HISS run on Cs3GeF7 in P4/mbm finished: theoretical widest gap near the Fermi level = 8.024 eV, theoretical gap between filled and empty levels = 8.024 eV
r2SCAN meta-GGA run on TiCu₄ in Pnma finished: theoretical band gap = 0.00 eV
TM run on Sc₂BiSbTe₆ in Pm, two-dimensional crystal, 1 layer (remark: doubtful: it includes the strain energy of another functional's geometry) finished: formation energy = -0.67 eV/atom
HSE06 hybrid DFT run on BaCuSe₂, (001)-cut slab, about 9 Å thick (on the ordered crystal's own axes) finished: density of states within about 0.2 eV of the Fermi level = 0.191 states/eV per atom
PET-OMat-S+D3(BJ) (machine-learned potential) run on AlInGa₆Te₆S₂ in Cm finished: formation energy = -0.40 eV/atom
r2SCAN meta-GGA run on K₃Cu₂O₄ in Cmcm, neutral Hᵢ, 36-atom cell finished: largest shift of a host atom = 1.266 Å
HSE06 hybrid DFT run on Hf6PdCu in C2/m, Cd substituting for Cu, 1 in 4 finished: substitution energy = 0.30 eV
HSE06 hybrid DFT run on PdSnS in P2₁3, neutral Va_S, 24-atom cell finished: theoretical widest gap near the Fermi level = 0.240 eV, theoretical gap between filled and empty levels = 0.240 eV
HSE06 hybrid DFT run on HfZrSn in Pnma, (001) surface, 13.6 Å film finished: density of states within about 0.2 eV of the Fermi level = 0.644 states/eV per atom
PBEsol+DMFT run on MoCu3Te4 in P-43m finished: largest lasting moment of a d shell in the paramagnet = 0.600 μB, largest instantaneous moment of a d shell = 1.884 μB
DFT (PBEsol) run on ZrNb₃CN₃ in P3m1, (112̄0) face, 7.6 Å film finished: density of states within about 0.2 eV of the Fermi level = 0.689 states/eV per atom
r2SCAN meta-GGA run on zircon-type ZrSiO₄, Hf_Zr, 1 in 8 finished: theoretical widest gap near the Fermi level = 5.247 eV, theoretical gap between filled and empty levels = 5.247 eV [measured: undoped ZrSiO4 (I41/amd): band gap 7.1 eV (estimate from synchrotron-excited luminescence spectra)]